Simulation summary

r²SCAN gives In substituting for Sn (site 2 of 3) in Sn3Ge3N8 (Pm) (1 in 6) a calculated widest DOS gap near the Fermi level EF of 1.499 eV and a calculated E_LUMO − E_HOMO of 0.000 eV.
HSE06@PBE predicts that the (10-10) surface plane of wurtzite gallium mononitride (8.4 Å thin film) has a calculated band-gap energy of 2.64 eV. When bulk GaN (2H, P63mc) is measured, the band gap is 3.44 eV (direct).
PBEsol+D3(BJ) gives the (0001) surface plane of corundum-type diindium trioxide (R-3c, No. 167) (9.6 Å thin film) an E_vac − E_CBM of 5.61 eV. As measured, In2O3 (Ia-3) has an electron affinity of 4.3 eV.
GGA-PBE predicts that P substituting for C (site 1 of 4) in GeSi4C4Sn (P3m1) (1 in 12) has a unit cell dimension a of 3.368 Å, a cell parameter along the c axis of 14.19 Å, a mean dopant-site bond length (CN = 4) of 2.265 Å and a relative variation of the volume per atom of 4.188 %.
r²SCAN gives the (010) surface plane of WMn (Cmm2, No. 35) (8.5 Å thin film) a net magnetic moment μ of 0.99 μB per atom.
GGA-PBE predicts that a sheet of Si2Ge2H (with Cl for the outermost H) has an IP of 5.86 eV.
GGA-PBEsol gives the (001) surface plane of nickel monosilicide (Pmmn, No. 59) (4.7 Å thin film) (remark: doubtful) an electronic DOS in a window of about ±0.2 eV centered on the Fermi energy of 0.355 states/eV per atom.
GGA-PBEsol gives a (001) film of WSi2 (about 12 Å thick, with As for the outermost Si) an average nearest-neighbour interatomic distance of 2.618 Å, a z_max − z_min of the atomic positions of 10.79 Å and a nearest-neighbour distance from a substitution site to the rest of the slab of 2.717 Å.
GFN1-xTB (tight binding) predicts that LiTi3S6 (P-3m1, No. 164) (remark: doubtful: it relaxed to a cell whose proportions differ from the given one's by over 8%) has an electronic DOS in a window of about ±0.4 eV centered on the Fermi energy of 0.820 states/eV per atom.
SCAN predicts that the (11-20) surface plane of Ga3Al2P2As3 (R3m, No. 160) (8.0 Å thin film) has an IP of 5.46 eV.
r²SCAN predicts that the (0001) surface plane of D019 Fe3Ga (P63/mmc, No. 194) (4.1 Å thin film) has an E_vac − EF of 4.80 eV.
GGA-PBE gives Fe3NiSb7As (Pm, No. 6) a formation enthalpy of -0.08 eV/atom.
SevenNet-l3i5 (machine-learned potential) gives YScAl2O6 (R32, No. 155) an atomic volume of 10.1 Å^3/atom.
PW91 gives a hafnium-for-indium substitution (HfIn) (site 1 of 2) in ordered In0.5Ga0.5P (Cm, No. 8) (x_Hf = 16.7%) (remark: doubtful) a calculated widest DOS gap near the Fermi level EF of 1.028 eV. As measured, undoped In0.5Ga0.5P (alloy, F-43m) has a band gap of 1.85 eV (direct).
GGA-PBEsol predicts that molybdenum tetraboride (Immm, No. 71) has an electronic DOS in a window of about ±0.4 eV centered on the Fermi energy of 0.104 states/eV per atom.
GGA-PBE gives the (11-20) surface plane of theta-tantalum(III) nitride (P-6m2, No. 187) (5.9 Å thin film) an electronic DOS in a window of about ±0.2 eV centered on the Fermi energy of 0.576 states/eV per atom.
RPBE predicts that the (010) surface of Ga4PAsSb2 (Cm) (10.3 Å film) has an E_vac − E_CBM of 3.82 eV.
LDA gives neutral interstitial tellurium (Te_i) in ordered CdTe0.5S0.5 (P-4m2, No. 115) (32-atom simulation cell) a calculated widest DOS gap near the Fermi level EF of 0.296 eV and a calculated E_LUMO − E_HOMO of 0.296 eV.
vdW-DF-cx predicts that the (110) surface plane of ordered TiGa0.5Al0.5 (Pmmm, No. 47) (6.9 Å thin film) has an E_vac − EF of 4.11 eV.
GGA-PBEsol predicts that a neutral vacancy on the selenium sublattice (VSe) in a sheet of ordered GeS0.5Se0.5 (32-atom simulation cell) has a z_max − z_min of the atomic positions of 2.538 Å, a mean radial displacement of the defect's first coordination shell (positive outward) of -0.416 Å and a maximum displacement of a host atom from its unrelaxed position of 0.621 Å.
GGA-PBE predicts that a neutral vacancy on the carbon sublattice (VC) (site 3 of 3) in ordered Na0.5Li0.5C (C2, No. 5) (24-atom simulation cell) has a total spin magnetic moment of the cell of 2 Bohr magnetons.
PET-OMAD-S (machine-learned potential) gives the (11-20) surface of CuPt-ordered GaAlAs2 (R3m) (16.1 Å film) a surface energy γ of 0.71 J m⁻².
rev-vdW-DF2 predicts that a neutral molybdenum-on-sulfur antisite defect (MoS) (site 3 of 4) in ordered W0.75Mo0.25S2 (Pmm2, No. 25) (24-site supercell, all Δμ = 0 relative to the elemental phases) has an energy of formation of 5.35 eV.
GGA-PBE gives Br substituting for S in BaSeS (Cc) (1 in 8) a unit cell dimension a of 9.637 Å, a lattice parameter b of 4.952 Å, a cell parameter along the c axis of 9.372 Å, a mean shortest interatomic distance from the doping site of 2.953 Å and a relative variation of the volume per atom of 1.075 %.
GGA-PBE gives Mg2SiGeO6 (R3, No. 146) a calculated band-gap energy of 3.34 eV.
rev-vdW-DF2 gives a two-dimensional crystal of AlBCO (P3m1, No. 156) (3-layer) (remark: doubtful) an E_vac − E_CBM of 3.20 eV.
r²SCAN gives the (010) surface plane of D011 nickel trialuminide (11.0 Å thin film) an E_vac − EF of 3.88 eV.
r2SCAN+rVV10 gives a sheet of TaWS2Te2 (Cm) (2 layers) (remark: doubtful) an E_vac − EF of 5.69 eV.
LDA predicts that a two-dimensional crystal of litharge (plumbous oxide) (4-layer) has an IP of 4.51 eV.
GGA-PBE gives the (11-20) surface plane of PbSnTe2 (R-3m, No. 166) (9.2 Å thin film) an E_vac − E_CBM of 3.89 eV.
GGA-PBE predicts that M'-YTaO4 (P2/c) has a unit cell dimension a of 5.145 Å, a lattice parameter b of 5.536 Å, a cell parameter along the c axis of 5.333 Å and a conventional unit cell angle β of 96.45 degrees. Measurements on it find a = 5.109, c = 5.296 Å (powder, synchrotron X-ray diffraction, on the paper's own axes).
MACE-MPA-0+D3(BJ) (machine-learned potential) gives the (101) surface plane of rutile germanium(IV) oxide (7.3 Å thin film) a surface energy γ of 1.82 J m⁻².